First-principles data

A15 V₃Pt | DFT (r2SCAN) | average volume per atom: 13.7 Å3/atom [experimental value: volume 13.89 Å³/atom (diffraction)]
NbMoHf₂O₈ (niobium molybdenum hafnium oxide) (space group C222) | DFT (r2SCAN) | average volume per atom: 13.6 Å3/atom
intermetallic NbMnRuGa (space group F4̄3m) | DFT-PBEsol | average volume per atom: 13.7 Å3/atom
Cu₂HgSiTeS₃ (space group Cm) | vdW-DF2 | average volume per atom: 24.1 Å3/atom
Pb₆STe₄Se (space group Cm) | GFN1-xTB (tight binding) | average volume per atom: 28.1 Å3/atom
intermetallic TaPt₂ (space group I4/mmm) | DFT (r2SCAN) | average volume per atom: 16.2 Å3/atom [experimental value: TaPt2 (Cmcm): volume 15.90 Å³/atom (diffraction)]
Ba₃Hf₃As₂P₄ (space group P1̄) | r2SCAN+rVV10 | average volume per atom: 24.9 Å3/atom
intermetallic MnFe₂PtNi₄ (space group Amm2) | DFT-PBEsol | average volume per atom: 11.5 Å3/atom
intermetallic La₂IrRh₂Hg (space group C2/m) | DFT-PBEsol | average volume per atom: 19.5 Å3/atom
VRu2Zn (space group Fm-3m) | SevenNet-0 (machine-learned potential) | average volume per atom: 13.6 Å3/atom
CuInSbS₄ (space group Imma) | DFT (r2SCAN) | average volume per atom: 21.3 Å3/atom
Ag₂TlInS₄ (silver thallium indium sulfide) (space group I4̄) | BEEF-vdW | average volume per atom: 26.6 Å3/atom